rhombohedral CdZnSeTe(112̄0) slab in R3m, 6.6 Å film by PBE -> CBM depth below vacuum 3.94 eV
orthorhombic YSc₆InN₈ in Cmmm, neutral scandium vacancy (site 2 of 2), 32-atom cell by r2SCAN (remark: doubtful: the moment doesn't fit the electron count, so bands are partly filled on this k-mesh) -> total spin moment per cell 2.832 μ_B, maximum spin magnetic moment on a single atom 0.295 μ_B
trigonal Si₃CSn₂ in P3m1, neutral silicon vacancy (next to 4 Si), 24-atom cell by PBEsol -> mean outward displacement of first-shell atoms from the defect site -0.581 Å, maximum change in position of a host atom 2.000 Å
wolframite-type ScTaO4 in P2/c, (001) surface, 7.7 Å film by PBEsol -> mean nearest-neighbour (NN) spacing 1.924 Å, height difference between the highest and lowest nuclei in the film 6.755 Å, shortest interatomic distance 1.844 Å
monoclinic Rb₄PdPtC₄ in C2/m by PET-OMat-S+D3(BJ) (machine-learned potential) -> transverse acoustic velocity vT in polycrystalline form 1.922 km s⁻¹, ΘD (elastic) 215.6 K
IrRh5 in C2/m by PBE -> lattice parameter along the a axis 14.10 Å, b lattice parameter 2.712 Å, c lattice constant 4.698 Å, mass per unit volume 13.86 g/cc, mean nearest-neighbour (NN) spacing 2.701 Å, angle between the a and c axes of the conventional cell 109.5 degrees
cubic CuNi₁₁Al₄ in Pm3̄m by PBE -> mass per unit volume 7.391 g/cc, mean nearest-neighbour (NN) spacing 2.452 Å, lattice parameter along the a axis 5.683 Å, average bond length from Cu to its 8 closest atoms 2.479 Å, average bond length from Ni to its 8 closest atoms 2.459 Å
6R-tantalum disulfide, nanosheet, 1 layer by PBE+D3(BJ) -> mean nearest-neighbour (NN) spacing 2.471 Å, distance between the outermost atomic planes 3.083 Å, lattice parameter along the a axis 3.345 Å
orthorhombic LiGaSSe(100) slab in Pmn2₁, 9.7 Å film by HSE06@PBE -> calculated electronic band gap 2.95 eV
orthorhombic GeS in Pnma, sheet, 4 layers by HSE06@PBE -> CBM depth below vacuum 3.32 eV; vs measured: GeS (Pnma): electron affinity 4.11 eV (photoemission ionisation energy minus band gap)
Hg3STe2 in P3m1 by PET-MAD-S 1.6 (machine-learned potential) -> volume per atom 32.3 Å^3/atom
triclinic CdHg₇Zn₂Te₁₀ in P1 by Stillinger-Weber (force field) -> volume per atom 32.6 Å^3/atom
monoclinic ZrTa₆C₇ in C2/m by PBEsol -> average DOS within approximately ±0.4 eV of the Fermi level 0.302 states/eV per atom
monoclinic HfZrSn₂S₈ in Pm by LDA (remark: doubtful: it includes the strain energy of another functional's geometry) -> enthalpy of formation -1.07 eV/atom
lautite (CuAsS) in Pnma, Ni substituting for Cu, 1 in 8 by r2SCAN -> average DOS within approximately ±0.4 eV of the Fermi level 0.167 states/eV per atom
GeSi2N4 in P21/m by GLLB-SC -> calculated electronic band gap 5.56 eV
orthorhombic HfSnS₄ in Imma, aluminum substituting for tin, 1 in 4 by PET-OMat-S (machine-learned potential) -> substitution energy -0.85 eV
orthorhombic In₃Na₅O₄ in Pmm2, lead substituting for indium (3-fold site), 16.7% Pb by PBE -> lattice parameter along the a axis 3.726 Å, b lattice parameter 7.237 Å, c lattice constant 8.586 Å, average distance from the dopant site to its 2 nearest neighbors 2.457 Å, relative variation of the volume per atom 2.919 %
ZrTiO4 in I41/amd by PBE -> enthalpy of formation -3.19 eV/atom; vs measured: ZrTiO4 (Pbcn): formation enthalpy -2024.1 kJ/mol, or -3.4964 eV/atom (298 K)
HfVO4 in Pmn21, neutral O vacancy (next to 1 V), 24-atom cell by PBE (remark: doubtful: a label or description may not fit the structure that was computed) -> calculated largest eigenvalue gap in the neighborhood of the Fermi level 1.335 eV, calculated gap between the highest occupied and lowest unoccupied levels 0.000 eV
PtAu in P-6m2, (11-20) surface, 9.7 Å film by PBE -> work function Φ 5.12 eV
rhombohedral Zn₅S₂Te₃ in R3m by LDA (remark: doubtful: it includes the strain energy of another functional's geometry) -> enthalpy of formation -0.55 eV/atom
W2Mo2Ge3Si5 in Pm by r2SCAN -> average DOS within approximately ±0.4 eV of the Fermi level 0.130 states/eV per atom
cubic Ga₄As₃P in P4̄3m, antimony substituting for phosphorus, 1 in 4 by BLYP (remark: doubtful: it includes the strain energy of another functional's geometry) -> substitution energy 0.61 eV
W₂TaMoSe₈, nanosheet by PBEsol -> enthalpy of formation -0.65 eV/atom
monoclinic Bi₂Sb₂S₃Te₃(010) slab in Cm, 6.2 Å film by r2SCAN (remark: doubtful: it includes the strain energy of another functional's geometry) -> surface energy σ 0.29 J m-2
trigonal MoSeTe in P3m1, nanosheet, 2 layers by HSE06@PBE -> E_vac − E_VBM 4.37 eV
gamma-TaNO(001) slab, 6.4 Å film by PBE -> E_vac − E_VBM 6.05 eV
trigonal Sn₂CdSeTe₂ in P3m1, chlorine substituting for selenium, 1 in 4 by r2SCAN -> substitution energy -0.22 eV
wurtzite cadmium oxide(101̄0) slab, 6.2 Å film by LDA -> CBM depth below vacuum 5.63 eV
rhombohedral InAlO₃(112̄0) slab in R3c, 5.2 Å film by HSE06@PBE -> calculated direct gap Eg,dir 3.130 eV
hcp hafnium(0001) slab in P6₃/mmc, 7.6 Å film by PBE -> mean nearest-neighbour (NN) spacing 3.050 Å, height difference between the highest and lowest nuclei in the film 4.852 Å, shortest interatomic distance 3.050 Å